Simulation summary

We ran DFT-r2SCAN on monoclinic NbO₂(ClO₂) [Cc, monoclinic] and found that its high-frequency dielectric constant is 4.10. We ran HSE06 with spin-orbit coupling on rhombohedral Cu₆Hg₃As₄S₁₂ [R3, rhombohedral] and found that its fraction of the CBM spin texture along a single axis (HSE06) is 50 %, its HSE06 spin-splitting energy ΔE at the CBM is 0.000 meV, its HSE06 band gap including spin-orbit coupling is 1.29 eV, its HSE06 VB-edge uniaxial spin fraction is 100 %, its VBM spin splitting (HSE06) is 1 meV and its HSE06 conduction-band-edge Rashba constant is 0.06 eV Å. When SrCd2Br3Cl3 [P31m] is calculated with DFT-HSE06, the calculated energy band gap is 4.42 eV. When w-BAs is calculated with DD-RSH-CAM with spin-orbit coupling, the calculated energy band gap is 1.68 eV. In experiments on BAs (zincblende, F-43m), the band gap is 1.83 eV (single crystal, UV-Vis transmission).